Computed values

Task: estimate the MS0 result for aluminum-site tin in Al$_{2}$GaInP$_{4}$ (#121) (1 of 16 replaced) (remark: doubtful: it includes the strain energy of another functional's geometry).
Answer: substitutional energy 2.85 eV

Task: estimate the DFT-r2SCAN result for GaGe$_{3}$Pd$_{4}$Y$_{2}$ (#21).
Answer: a-axis lattice constant 5.949 Å, lattice constant b 5.955 Å and c-axis lattice parameter 10.29 Å

Q: What does PET-OMat-S (machine-learned potential) give for V$_{3}$S$_{4}$ (trivanadium tetrasulfide) (#12)?
A: The atomic volume is 15.5 A^3/atom.
As measured, it has a volume of 15.62 Å³/atom (diffraction).

Q: What does DFT-r2SCAN give for the CdCsLiO$_{2}$ (010) surface (#2) (5.6 Å thin film)?
A: The E$_{vac}$ − E$_{CBM}$ is 1.93 eV.

Task: estimate the DFT-HSE06 result for a neutral vacancy on the sulfur sublattice (site 2 of 6) in NaP$_{2}$S$_{6}$Y (#2) (cell size N$_{atoms}$ = 40).
Answer: average outward breathing displacement of the defect's nearest neighbours -0.291 Å and maximum change in position of a host atom 0.322 Å

Q: What does r2SCAN+rVV10 give for germanium-site aluminum (site 1 of 2) in BiGaGe$_{2}$Te$_{5}$ (#160) (Al doping level: 25%)?
A: The a-axis lattice constant is 4.155 Å, the c-axis lattice parameter is 52.06 Å, the average distance from the dopant site to its 3 nearest neighbors is 2.757 Å and the change in average atomic volume is -1.251 %.

Task: estimate the DFT-PBEsol result for the CuGaPt$_{4}$ (100) surface (#12) (16.5 Å thin film).
Answer: work function φ 5.65 eV

Q: What does PET-OMAD-S (machine-learned potential) give for BaYBi (I4/mmm)?
A: The atomic volume is 36.3 A^3/atom.

Task: estimate the revTPSS result for neutral interstitial copper in Al$_{5}$InP$_{6}$ (#21) (24-atom host supercell, chemical potentials taken from the elemental phases) (remark: doubtful: it includes the strain energy of another functional's geometry).
Answer: E$_{form}$ 1.83 eV

Task: estimate the rVV10 result for the Al$_{4}$Co$_{5}$In (110) surface (#123) (8.0 Å thin film) (remark: doubtful: it includes the strain energy of another functional's geometry).
Answer: E$_{surf}$ 1.99 J m⁻²

Q: What does PBEsol+DMFT give for the Ba$_{2}$CrFO$_{3}$ (100) surface (#129) (3.9 Å thin film)?
A: The theoretical bandgap energy is 2.09 eV.

Task: estimate the DFT-HSE06 result for a neutral aluminum antisite on the gallium site (site 3 of 5) in AlGa$_{7}$Sb$_{8}$ (#25) (32-atom host supercell, chemical potentials taken from the elemental phases) (remark: doubtful: it includes the strain energy of another functional's geometry).
Answer: E$_{form}$ -0.05 eV

Q: What does HISS give for the α-sodium aluminum hydride (101) surface (4.5 Å thin film)?
A: The theoretical E$_{g}$^dir is 6.607 eV.

Q: What does DFT-PBEsol give for the AlY$_{8}$ (101) surface (#139) (8.7 Å thin film)?
A: The average nearest-neighbor distance ⟨d$_{NN}$⟩ is 3.183 Å, the slab thickness between the outermost nuclei is 7.003 Å and the minimum interatomic distance is 3.103 Å.

Q: What does PET-OMAD-S (machine-learned potential) give for a neutral vacancy on the carbon sublattice (next to 3 Hf and 3 Ta) in C$_{6}$Hf$_{2}$Ta$_{3}$V (#12) (36-atom host supercell, chemical potentials taken from the elemental phases)?
A: The E$_{form}$ is 1.12 eV.

Q: What does DFT-HSE06 give for Y3IrO (Cmcm)?
A: The theoretical bandgap energy is 0.00 eV.

Q: What does LDA (VWN) give for the Mg$_{4}$Zn$_{5}$Zr (110) surface (#123) (9.1 Å thin film) (remark: doubtful: it includes the strain energy of another functional's geometry)?
A: The E$_{surf}$ is 1.09 J m⁻².

Task: estimate the DFT-PBEsol result for Pd$_{8}$Sc (#12).
Answer: density of electronic states g(E) within roughly 0.4 eV on either side of the Fermi level 1.004 states/eV per atom

Q: What does r2SCAN+SOC give for Au substituting for Pt in Hf5Co2Pt (Fmmm) (1 in 4) (remark: doubtful: it includes the strain energy of another functional's geometry)?
A: The substitutional energy is 1.28 eV.

Task: estimate the DFT-PBEsol result for the Cs$_{2}$I$_{4}$Mg (100) surface (#139) (14.5 Å thin film).
Answer: E$_{vac}$ − E$_{CBM}$ 2.77 eV

Task: estimate the DFT-PBEsol result for Pt$_{2}$ScZn (#123) (remark: without LO-TO splitting).
Answer: highest phonon wavenumber at q = 0 (without LO–TO splitting) 295 1/cm

Q: What does mBEEF give for indium-site tin in AgInTiZn (#99) (1 of 8 replaced) (remark: doubtful: it includes the strain energy of another functional's geometry)?
A: The substitutional energy is 0.11 eV.

Task: estimate the DFT-r2SCAN result for a neutral gallium antisite on the titanium site (site 1 of 2) in GaSiTi$_{6}$ (#187) (cell size N$_{atoms}$ = 24).
Answer: density of electronic states g(E) within roughly 0.4 eV on either side of the Fermi level 0.871 states/eV per atom

Q: What does DFT-r2SCAN give for palladium-site gold (site 2 of 3) in vysotskite (palladium sulfide) (#84) (1 of 16 replaced)?
A: The theoretical HOMO-LUMO energy gap ΔE$_{HL}$ is 0.000 eV.

Q: What does r2SCAN+rVV10 give for Ga$_{2}$InSe$_{2}$Te (#1)?
A: The theoretical largest energy gap near the Fermi level is 0.890 eV and the theoretical HOMO-LUMO energy gap ΔE$_{HL}$ is 0.890 eV.

Q: What does DFT (LDA) give for the CaCuGaLa (110) surface (#216) (5.1 Å thin film)?
A: The work function φ is 3.16 eV.

Task: estimate the r2SCAN-L result for the Ge$_{2}$PdPt$_{5}$Si (010) surface (#38) (22.8 Å thin film).
Answer: density of electronic states g(E) within roughly 0.2 eV on either side of the Fermi level 0.257 states/eV per atom

Q: What does vdW-DF give for the NiPtRhW (100) surface (#119) (3.8 Å thin film)?
A: The density of electronic states g(E) within roughly 0.2 eV on either side of the Fermi level is 1.185 states/eV per atom.

Task: estimate the DFT-PBEsol result for a neutral Ti vacancy (site 2 of 6) in Ti6PtNiSi8 (Pm) (32-atom cell, from the pure elements).
Answer: E$_{form}$ 2.91 eV

Q: What does r2SCAN+SOC give for a neutral Cu vacancy (4-fold site) in La2PdCu3Al4 (P-4m2) (40-atom cell)?
A: The density of electronic states g(E) within roughly 0.4 eV on either side of the Fermi level is 0.581 states/eV per atom.

Q: What does DFT-r2SCAN give for a neutral vacancy on the platinum sublattice in Al$_{6}$Ge$_{4}$PtY$_{2}$ (#166) (cell size N$_{atoms}$ = 52)?
A: The average outward breathing displacement of the defect's nearest neighbours is -0.090 Å and the maximum change in position of a host atom is 0.269 Å.

Task: estimate the DFT-HSE06 result for CeInPd$_{2}$ (#194).
Answer: density of electronic states g(E) within roughly 0.2 eV on either side of the Fermi level 1.083 states/eV per atom, spin polarisation in the vicinity of the Fermi level 55.49 % and maximum spin magnetic moment on a single atom 0.713 μB
When it is measured, the ordered moment is 0.11 μB (for Ce, In NMR and NQR in the antiferromagnetic state).